First-principles data

[GGA-PBE] B2 CuPd: volume = 13.7 Å3/atom; vs experiment: volume = 13.34 Å³/atom (diffraction)
[GGA-PBE] Ba2LaNbO6 (C2/m): volume = 16.6 Å3/atom; vs experiment: volume = 15.61 Å³/atom (300 K, diffraction)
[GGA-PBE] Ti5CN4 (#71): volume = 9.7 Å3/atom
[Stillinger-Weber (force field)] zinc-blende ZnS (#216), biaxial ε∥ = -1%, (111) plane: volume = 19.6 Å3/atom; vs experiment: unstrained ZnS (F-43m): volume = 20.51 Å³/atom (diffraction)
[PET-MAD-S 1.6 (machine-learned potential)] β-Zn2P2O7 (C2/m): volume = 10.7 Å3/atom; vs experiment: Zn2P2O7 (C2/c): volume = 11.02 Å³/atom (350 K, diffraction)
[MACE-MPA-0 (machine-learned potential)] RbCuAlN2 (P-4m2), +0.5% biaxial strain in the (001) plane: volume = 17.1 Å3/atom
[GGA-PBE] ZrCuPb (P63/mmc), +1.2% biaxial strain in the (0001) plane: volume = 20.0 Å3/atom
[GGA-PBEsol] Ge2SiN4 (#9), biaxial ε∥ = +2.4%, (001) plane: volume = 11.1 Å3/atom
[GGA-PBEsol] ordered Na0.5Li0.5S (#156): volume = 19.0 Å3/atom
[GGA-PBEsol] geikielite (magnesium titanium trioxide), at 6 GPa: volume = 9.9 Å3/atom; vs experiment: MgTiO3 (R-3) at ambient pressure: volume = 10.25 Å³/atom (diffraction)
[GGA-PBEsol] zinc metavanadate (#5), +0.5% uniaxial strain parallel to [001]: volume = 13.2 Å3/atom; vs experiment: unstrained ZnV2O6 (C2): volume = 11.07 Å³/atom (diffraction)
[MACE-MPA-0 (machine-learned potential)] ordered Ga0.5Al0.5N (#8): volume = 11.2 Å3/atom
[PET-OMat-S (machine-learned potential)] Pt3Ni5Ge2Si2 (#156): volume = 13.4 Å3/atom
[GGA-PBEsol] FePdNiPt (#123), biaxial ε∥ = +2.4%, (001) plane: volume = 13.3 Å3/atom
[SevenNet-0 (machine-learned potential)] PdRu3SiGe3 (#6): volume = 15.2 Å3/atom
[GGA-PBE] MnFeSe2 (#164): volume = 16.6 Å3/atom
[DFT-LDA] GeBi2Sb2Se7 (#156): volume = 25.4 Å3/atom
[GGA-PBEsol] Sc2FeAlO6 (#12): volume = 10.1 Å3/atom
[GGA-PBE] Pb2SeTe (R-3m): volume = 32.6 Å3/atom
[DFT-LDA] ordered HgS0.25Se0.25Te0.5 (#156): volume = 30.6 Å3/atom
[rigid-ion Morse (force field)] ordered Mg0.5Zn0.5O (#166), biaxial ε∥ = +1.5%, (0001) plane: volume = 9.5 Å3/atom
[PET-MAD-S 1.6 (machine-learned potential)] Ag3AsSe3 (#161), biaxial ε∥ = -2%, (0001) plane: volume = 23.9 Å3/atom; vs experiment: unstrained Ag3AsSe3 (R3c): volume = 23.06 Å³/atom (diffraction)
[PET-MAD-S 1.6+D3(BJ) (machine-learned potential)] Be3CS (#156), biaxial ε∥ = -1.2%, (0001) plane (remark: doubtful: it relaxed to a cell whose proportions differ from the given one's by over 8%): volume = 11.0 Å3/atom
[DFT-LDA] Mo3Mn3IrPt (#6): volume = 13.1 Å3/atom